Computed values

Compound  Space group  lab value  Functional  Remark  net magnetization [μB/atom]
Ta3N4  P4/mmm  -  DFT-r2SCAN  -  0.00
Li2CrNbV2O8  C2/c  -  DFT-r2SCAN  the magnetic order is undecided  0.00
Li2Ru2Ge2B  I4/mmm  -  DFT-r2SCAN  -  0.00
Cu2 Mo1 O6  C2  -  DFT-r2SCAN  -  0.00
Sb2 Se2 Te1  R3m  -  r2SCAN+rVV10  -  0.00
ReB2-type WB2  P63/mmc  -  DFT-r2SCAN  -  0.00
B2 Y5  P-6m2  -  DFT-r2SCAN  the magnetic order is undecided  0.05
Ni3Pd  P63/mmc  Ni0.75Pd0.25 (alloy, Fm-3m): saturation moment per atom 0.59 μB  DFT-r2SCAN  -  0.64
C1 Te1 Ti3  Cmcm  -  r2SCAN+rVV10  -  0.00
La5 Ru1 Tl2  Pbam  -  DFT-r2SCAN  -  0.00
Ca3 O5 Zn2  Pbam  -  DFT-r2SCAN  -  0.00
Au1 Fe1 Se3 Zn1  P222  -  r2SCAN+rVV10  -  0.00
F7 La1 Ru1  P212121  -  r2SCAN+rVV10  the magnetic order is undecided  0.22
Cu1 Ge1 In2 O6  Pnma  -  DFT-r2SCAN  -  0.00
WCoNi2  Pmmn  -  DFT-r2SCAN  -  0.00
As4 Sn2 Ti1  P21/m  -  r2SCAN+rVV10  -  0.00
N2 Ti1 V1  Fd-3m  -  DFT-r2SCAN  -  0.00
ScMoSbO6  P-1  -  r2SCAN+rVV10  -  0.00
BPF6  P1  -  r2SCAN+rVV10  -  0.00
B2 Mn4 Si1 W1  I4/mcm  -  DFT-r2SCAN  the magnetic order is undecided  0.00
Re7 W2 Zr4  R-3m  -  DFT-r2SCAN  -  0.00
Y3NiHfN5  R3m  -  DFT-r2SCAN  the magnetic order is undecided  0.20
Ir2 Te6 W1  P-31m  -  r2SCAN+rVV10  -  0.00
CuMoO4-III  -  -  r2SCAN+U  -  0.00
N2 Pt1 S2 Sr3  P-1  -  DFT-r2SCAN  -  0.00
Cu2 O4 Ta1  P21/c  -  r2SCAN+rVV10  -  0.00
B1 Os5 Re4  P2/m  -  DFT-r2SCAN  -  0.00
Ga1 Hf3 N5  Imm2  -  DFT-r2SCAN  -  0.00
In1 Mo3 N5  P31m  -  DFT-r2SCAN  -  0.00
Ca1 In1  Pm-3m  -  DFT-r2SCAN  -  0.00
Al1 Ge1  Pmma  -  DFT-r2SCAN  -  0.00
Ir1 O5 Ru1  C2221  -  r2SCAN+rVV10  -  0.00